formula  space group  system  expt.  theory  remark  result
CsKI₂O₆  #6  -0.75% biaxial strain in the (001) plane  -  HSE06  -  lattice parameter a 4.545 angstrom; length of lattice vector b 6.440 angstrom; c 6.622 angstrom; density ρ 4.472 g/cm^3; average nearest-neighbor distance ⟨dNN⟩ 2.049 angstrom; minimum first-shell distance around K 2.924 angstrom
In₄AlN₄Sb  #160  +2% biaxial strain in the (0001) plane, other dimensions held  -  GGA-PBEsol  -  electronic density of states near the Fermi level (within about 0.2 eV) 0.151 states/eV per atom; energy relative to the unstrained structure 9.533 meV atom⁻¹; mean in-plane stress σ∥ (positive = tensile) 4.445 GPa
AuAlSTe  #24  -  -  GGA-PBEsol  -  cell volume per atom 24.7 A^3/atom
WRuCo₄  #216  -  -  r²SCAN  -  total magnetic moment per atom 1.27 Bohr magnetons per atom
Sn₃SiC  #8  -  -  SevenNet-l3i5 (machine-learned potential)  -  bulk elastic modulus 61 GPa
Lu2Ge2O7  P43212  -  -  r²SCAN  without LO-TO splitting  highest optical phonon frequency at Γ 902 cm⁻¹
Cs2Cu2Cd2Se3S  Cm  +2.25% uniaxial strain along [100]  -  r²SCAN  -  cell volume per atom 29.6 A^3/atom
SrIrIn  #62  -  -  HSE06  -  theoretical VBM–CBM gap 0.00 eV
Fe2Mn3Pt2Ni  Pmm2  +3% biaxial strain in the (001) plane  -  GGA-PBEsol  -  total magnetic moment per atom 1.60 Bohr magnetons per atom
CeZnGe  P63/mmc  -  -  r²SCAN  -  total magnetic moment per atom 0.49 Bohr magnetons per atom
Sc₂Rh₄CdAl  #123  -  -  r²SCAN  -  heat of formation -0.93 eV atom⁻¹
Fe₃Pt₂Pd  #123  spins parallel  -  WC  -  total magnetic moment per atom 1.63 Bohr magnetons per atom
Y₆NiGe₂  #189  +2% biaxial strain in the (10-10) plane  -  HISS  -  electronic density of states near the Fermi level (within about 0.2 eV) 0.858 states/eV per atom
UBiTe  #129  -  -  r²SCAN  -  electronic density of states near the Fermi level (within about 0.2 eV) 0.742 states/eV per atom; spin polarization around the Fermi energy 78.08 %; highest spin moment of any atom 2.721 μB
Sr₂NiCuP₂  #187  -  -  LDA  -  theoretical VBM–CBM gap 0.00 eV
Ga2Al4N5P  P3m1  -  -  MS1  -  reflectance at 589 nm 15.53 %; real part of the complex refractive index at 589 nm 2.295; k at 589 nm 0.102; real part of the complex refractive index at 193 nm 2.520; k at 193 nm 1.418
Sr₂VInAl₂S₈  #111  -  -  HSE06  -  lattice parameter a 7.509 angstrom; c 6.188 angstrom; density ρ 3.100 g/cm^3; average nearest-neighbor distance ⟨dNN⟩ 2.403 angstrom
Rb₂K₂MgP₂  #166  on the lattice of Rb2K2CdP2  -  r²SCAN  -  G_VRH 7.40 GPa; E_VRH 19.32 GPa; c11 29.08 GPa; c12 12.83 GPa; c13 6.81 GPa
LaPt  #194  -  LaPt (Cmcm): band gap = 0 eV (a metal, no gap)  PBEsol+SOC  -  theoretical VBM–CBM gap 0.00 eV
Li₂BaAsP  #107  -  -  vdW-DF-C09  -  heat of formation -0.95 eV atom⁻¹
Rb2CuAuCl2Br4  I4/mmm  -  -  r²SCAN  -  cell volume per atom 30.0 A^3/atom
HfTaS₂Te₂  #156  -  -  HSE03  -  theoretical VBM–CBM gap 0.00 eV
Al4CO4  Cmc21  -  volume = 12.46 Å³/atom (diffraction)  MACE-MPA-0 (machine-learned potential)  -  cell volume per atom 12.6 A^3/atom
ZnHgS₂  #156  at 2 GPa  -  r²SCAN  -  effective mass of electrons 0.11 m₀
C₁₄H₁₀N₄O₄  #2  -  -  LDA  -  theoretical direct gap Eg,dir 2.392 eV
Sr2NiTaO6  Fm-3m  spins ferromagnetic  -  optB88-vdW  -  heat of formation -2.95 eV atom⁻¹
Ca₂Pt₂Ga  #71  -  -  GGA-PBEsol  -  Debye temperature ΘD from the average sound velocity 256.6 K
GeSnSTe  R3m  -  -  SevenNet-l3i5 (machine-learned potential)  -  G_VRH 13.94 GPa; E_VRH 36.41 GPa; c11 66.38 GPa; c12 24.27 GPa; c13 22.71 GPa; c33 30.96 GPa
Ti4Ga3Al  Pmm2  -  -  optB86b-vdW  -  electronic density of states near the Fermi level (within about 0.2 eV) 0.775 states/eV per atom
Lu₃S₄  #220  -  -  GGA-PBEsol  -  heat of formation -1.97 eV atom⁻¹
HfTiRhAg₃  #99  -  -  SevenNet-l3i5 (machine-learned potential)  -  frequency of the lowest Γ-point optical mode (negative values denote imaginary frequencies) 75.74 cm⁻¹
Y3Ir2AgIn3  P-62m  -  -  HSE06  -  theoretical VBM–CBM gap 0.00 eV